Pb₂CdSSe₂ (#107), -1.6% (001) biaxial strain
functional: r²SCAN
electronic density of states near the Fermi level (within about 0.2 eV): 0.031 states/eV per atom
ΔE vs. the undeformed cell: 5.893 meV per atom
mean biaxial stress (tension positive): -2.172 GPa

In5N4Sb (R3m)
functional: vdW-DF
electronic density of states near the Fermi level (within about 0.2 eV): 0.127 states/eV per atom

C15 NbCr2 (Fd-3m), -1% uniaxial strain along [110]
functional: TM
electronic density of states near the Fermi level (within about 0.2 eV): 1.090 states/eV per atom

Zr₂PdSi₂ (zirconium palladium silicide) (#127)
functional: rev-vdW-DF2
electronic density of states near the Fermi level (within about 0.2 eV): 0.423 states/eV per atom

Mg-Ir-Sn compound MgIr₂Sn₂ (#164)
functional: OFR2
electronic density of states near the Fermi level (within about 0.2 eV): 0.392 states/eV per atom

CaCu5-type YCo₅, +1% [112̄0] uniaxial strain
functional: AM05
electronic density of states near the Fermi level (within about 0.2 eV): 1.603 states/eV per atom
near-E_F spin polarization: -73.95 %
maximum spin magnetic moment on a single atom: 1.425 Bohr magnetons
expt.: unstrained YCo5 (P6/mmm): ordered moment 1.48 μB (for Co, 290 K, neutron powder diffraction)

Nb-Mo-Ru compound Nb₃MoRu₂ (#123), +1.5% [001] uniaxial strain
functional: HSE06
remark: doubtful: the k-mesh, or the interpolation on it, may be too coarse
electronic density of states near the Fermi level (within about 0.2 eV): 0.402 states/eV per atom

In₃Se₂ (indium selenide) (#166)
functional: PBEsol
electronic density of states near the Fermi level (within about 0.2 eV): 0.290 states/eV per atom